Calculated properties

Q: What does r²SCAN give for Ruddlesden–Popper KLaTiO₄?
A: The volume is 14.2 Å³ per atom.
Measurements on KLaTiO4 (P4/nmm) find a volume of 14.20 Å³/atom (298 K, diffraction).

Task: estimate the r²SCAN+rVV10 result for BaAgP in P6₃/mmc, No. 194.
Answer: conduction-band density of states effective mass 1.11 m₀, smallest principal value of the conduction-band effective mass tensor 0.43 m₀, heaviest principal electron mass 0.92 m₀, interband spacing to the next-higher band at the electron band edge 0.13 eV, hole density-of-states effective mass 0.43 m₀ and hole effective mass in the lightest direction 0.16 m₀

Q: What does phonons alone in r²SCAN, at 300 K give for ThBN in Cmcm, No. 63?
A: The electron λ_mfp (300 K, r2SCAN) is 11.1 nm.

Task: estimate the r²SCAN+rVV10 result for BaCdSbH in P4/nmm, No. 129.
Answer: magnetic moment 0.00 μB per atom